{"compound": "C3H4I2O2", "space_group": "P21/c, no. 14", "system": "P = 1.5 GPa", "method": "r2SCAN+D3(BJ)-ATM", "electron effective mass [electron masses]": 5.09}
{"compound": "HfV2N", "space_group": "Cmmm, no. 65", "method": "PBEsol+SOC", "density of states within about 0.2 eV of the Fermi level [states/eV per atom]": 1.042}
{"compound": "C6Al2Cl10N2S4", "space_group": "P-1", "system": "at 2 GPa", "method": "DD-RSH-CAM", "calculated band gap [eV]": 2.3}
{"compound": "rock-salt CoO", "system": "(110) plane strained biaxially by -1.6%", "method": "PBEsol", "remark": "not the ground state", "density [g/cm³]": 6.900, "mean distance to the nearest neighbour [Å]": 2.046, "shortest distance from Co to its first shell of neighbours [Å]": 2.046, "longest distance from Co to its first shell of neighbours [Å]": 2.100, "strain normal to the (110) plane [%]": 3.542, "measured": "unstrained CoO (Fm-3m): density 6.44 g/cm³ (single crystal, 298 K)"}
{"compound": "W3MoSe6Te2", "space_group": "Pmm2, no. 25", "system": "[010]–[001] shear strain: +6.75%", "method": "r2SCAN+D3(BJ)", "mean distance to the nearest neighbour [Å]": 2.559, "shortest distance from Se to its first shell of neighbours [Å]": 2.518, "longest distance from Se to its first shell of neighbours [Å]": 2.549}
{"compound": "4H-ZnS", "system": "initialized in the P63mc phase", "method": "LDA", "volume [Å³ per atom]": 19, "measured": "volume 19.81 Å³/atom (4-layer polytype, diffraction)"}
{"compound": "ScSnIO6", "space_group": "P312, no. 149", "method": "MACE-MPA-0 (machine-learned potential)", "formation energy [eV per atom]": -1.7}
{"compound": "Cu3CoPtNi", "space_group": "P4mm, no. 99", "method": "LDA", "calculated band gap [eV]": 0.0}